Simulation summary

| Compound | Space group | Method | Result | expt. |
|---|---|---|---|---|
| Mn3Ge | #221 | r2SCAN meta-GGA | density of states within about 0.2 eV of the Fermi level 0.631 states/eV per atom; mean Fermi velocity 2.930 10⁵ m/s; spin polarisation near the Fermi level -44.40 %; largest spin moment on one atom 3.177 μB | Mn3Ge (P63/mmc): ordered moment = 2.5 μB (for Mn, roughly, at 100 K, by neutron diffraction, on a powder) |
| Ni4HfS4 | #121 | AM05 | density of states within about 0.2 eV of the Fermi level 0.822 states/eV per atom | - |
| AlPtLaO6 | #149 | r2SCAN meta-GGA | density of states within about 0.2 eV of the Fermi level 0.894 states/eV per atom | - |
| MgY2Ni4Ge3 | P-4m2 | DFT (PBEsol) | density of states within about 0.2 eV of the Fermi level 0.641 states/eV per atom | - |